Simulation summary

* perovskite sodium antimonate in Pnma: an optimally tuned hybrid with spin-orbit coupling calculated energy band gap 3.98 eV [observed: NaSbO3 (ilmenite, R-3): band gap = 3.6 eV]
* Mg2GaPN4 in Pmn21: DD-r2SCANH with spin-orbit coupling calculated energy band gap 5.00 eV
* β-GaSe in P63/mmc: HSE06 hybrid DFT calculated energy band gap 1.71 eV [observed: band gap = 1.94 eV (photoconductivity onset)]
* CaTiTeO6 in P312: HSEsol calculated energy band gap 4.43 eV
* Y2Ge2O7 in P21/m: r2SCAN+rVV10 calculated energy band gap 4.39 eV
* LiNd(SO4)2 in P-1: HSE06 hybrid DFT (remark: 4f levels left out) calculated energy band gap 7.09 eV
* germanium ditelluride in I-42d: HSE06 hybrid DFT calculated energy band gap 0.79 eV [observed: GeTe2 (phase not stated): optical gap = 0.81 eV (film, annealed at 160 °C, partly crystallised, Tauc plot)]
* Ba4ZrN4 in P-1: an optimally tuned hybrid with spin-orbit coupling calculated energy band gap 1.81 eV
* InAl15Si8Se8 in C2: r2SCANh calculated energy band gap 1.91 eV
* M-type lutetium tantalate in C2/c, start: r²SCAN: GW (G0W0 from r2SCAN) calculated energy band gap 6.35 eV
* CaGaAlSe4 in P4/nbm: DD-r2SCANH with spin-orbit coupling calculated energy band gap 3.72 eV
* Sc16In15GaS48 in P1: HSE06+D3 calculated energy band gap 2.60 eV